compound & space group & case & observed & theory & remark & calculated band gap [eV] \\
\hline
Ta$_{2}$W & I4/mmm, No. 139 & using the WMo$_{2}$ cell parameters & - & DFT-PBE & - & 0.00 \\
gahnite (zinc aluminate) & - & - & - & HSE06@PBE & - & 5.99 \\
GaAl6P7 & Cm & -2% biaxial strain in the (010) plane & - & DFT-PBEsol & - & 1.14 \\
WGeO$_{4}$ & Pnna, No. 52 & -1% (010) biaxial strain & - & HSE06@PBE & - & 2.17 \\
Ti$_{2}$NbVSi$_{4}$ & Pmmm, No. 47 & at a pressure of 2.5 GPa & - & DFT-PBEsol & - & 0.00 \\
Al$_{7}$Mo$_{6}$ & R$\bar{3}$m, No. 166 & ε_[11$\bar{2}$0] = +1.6%, uniaxial & - & DFT-PBEsol & - & 0.00 \\
Ba2PCl & R-3m & +4.5% uniaxial strain along [1-100], other dimensions held & - & HSE06@PBE & - & 1.72 \\
RuCoSi$_{2}$ & P4mm, No. 99 & at a pressure of 12 GPa & - & DFT-PBE & - & 0.00 \\
TiZrSr$_{2}$O$_{6}$ & P4/mmm, No. 123 & - & - & r2SCAN+rVV10 & - & 2.26 \\
Ga$_{2}$In$_{3}$PAs$_{4}$ & Imm2, No. 44 & shear strain of +4.5% between the [001] and [010] directions & - & DFT-PBE & doubtful: the gap is so narrow that the bands may be crossed or inverted & 0.02 \\
V$_{2}$NdCaO$_{5}$ & P4/mmm, No. 123 & - & - & DFT-PBEsol & - & 0.00 \\
cesium tetrafluoromanganate(II) (Cs$_{2}$MnF$_{4}$) & I4/mmm, No. 139 & at a pressure of 2 GPa & - & DFT (LDA) & - & 1.36 \\
Sb$_{4}$Se$_{3}$Te$_{3}$ & Pm, No. 6 & ε_[100] = -3%, uniaxial & unstrained Sb2Se1.5Te1.5 (alloy): optical gap 0.09 eV (optical properties) & DFT (LDA) & doubtful: the gap is so narrow that the bands may be crossed or inverted & 0.09 \\
CdZnTe$_{2}$ & R3m, No. 160 & +2.25% biaxial strain in (0001), no Poisson relaxation & - & PBE+D3(BJ) & - & 0.67 \\
cubic perovskite lanthanum chromium oxide & - & using the LaVO$_{3}$ cell parameters & unstrained LaCrO3 (orthorhombic, Pnma): optical gap 3.4 eV (optical measurement) & optB86b-vdW & doubtful: the gap is so narrow that the bands may be crossed or inverted & 0.09 \\
WSTe & R3m, No. 160 & - & - & GW (G0W0@PBE) & - & 0.78 \\
SiGe & Pmma, No. 51 & - & Si0.5Ge0.5 (alloy, amorphous): optical gap 1.45 eV (film, hydrogenated a-Si,Ge:H, about 50 at.% Ge, glow discharge, Tauc plot) & GLLB-SC & - & 0.64 \\
2H-NbLiS$_{2}$ & P6$_{3}$/mmc, No. 194 & at a pressure of 8 GPa & - & GW (G0W0@PBE) & - & 1.07 \\
TaNb$_{3}$O$_{8}$ & C222, No. 21 & +2% (100) biaxial strain & - & DFT-r2SCAN & - & 0.00 \\
ZrAl$_{2}$O$_{5}$ & Cmcm, No. 63 & +3% (001) biaxial strain & - & HSE03 & - & 6.05 \\
In$_{2}$PAs & R3m, No. 160 & - & - & PW91 & - & 0.00 \\
A15 AlV$_{3}$ & - & - & band gap 0 eV (A15, a metal, no gap) & WC & - & 0.00 \\
rutile SnO2 & P42/mnm & +3% biaxial strain in the (001) plane, other dimensions held & unstrained SnO2 (rutile, P42/mnm): band gap 3.59 eV (direct forbidden) & PBE0 & - & 2.56 \\
Cu$_{2}$CsCl$_{3}$ & Cmcm, No. 63 & - & Cu2CsCl3 (Cmcm): optical gap 4.33 eV (film, 90 K, optical absorption) & HSE03 & - & 3.50 \\